DFT results

ScMo2Si2 (space group P4/mbm), on the lattice of ScNb2Si2; HSE06; calculated band gap 0.0 eV
GeTe$_2$ (space group Fdd2, No. 43), under biaxial strain of +3% in the (001) plane; DD-r2SCANH; calculated band gap 1.5 eV; vs experiment: GeTe2 (phase not stated): optical gap 0.81 eV (film, annealed at 120 °C, partly crystallised, Tauc plot)
K2SCl4Br2 (space group I4/m); HSE06; calculated band gap 2.4 eV
TiBi$_2$ZnO$_6$ (space group R3, No. 146); GW (G0W0 from PBEsol); calculated band gap 3.9 eV
BaCaMo<sub>2</sub>O<sub>8</sub> (space group I-4); DSH; calculated band gap 6.6 eV
Ga$_3$AlSe$_4$F$_4$ (space group P3m1, No. 156); HSE06+D3(BJ); calculated band gap 3.8 eV
RuZr$_2$Si$_2$ (space group Immm, No. 71), uniaxial [001] strain of +1%; PBEsol; calculated band gap 0.0 eV
AlIn$_2$Y$_2$N$_5$ (space group R$\bar{3}$m, No. 166); GW (G0W0 from r2SCAN); calculated band gap 2.2 eV
2H-Si, under biaxial strain of +0.75% in the (0001) plane; HSE06; calculated band gap 1.0 eV; vs experiment: unstrained Si (4-layer polytype, P63/mmc): band gap 1.2 eV (optical transmission)
AlBPSb (space group P3m1); r²SCAN; calculated band gap 0.9 eV
Sc$_6$TeSe$_{12}$ (space group R$\bar{3}$, No. 148); LAK; calculated band gap 0.0 eV
Al$_7$GaN$_8$ (space group Cmmm, No. 65), under biaxial strain of +2% in the (001) plane; DD-RSH-CAM; calculated band gap 5.1 eV
SnSi$_5$N$_8$ (space group Pm, No. 6); AM05; calculated band gap 3.1 eV
ScKFr$_2$I$_6$ (space group Fm$\bar{3}$m, No. 225), cell parameters taken from Fr$_2$KYI$_6$; PBEsol; calculated band gap 2.4 eV
Li$_2$AuPSe$_4$ (space group I$\bar{4}$2m, No. 121); r²SCAN; calculated band gap 1.1 eV
alpha-TeO$_2$, under biaxial strain of -2% in the (110) plane; r²SCAN; calculated band gap 3.3 eV; vs experiment: unstrained TeO2 (α, P41212): optical gap 3.75 eV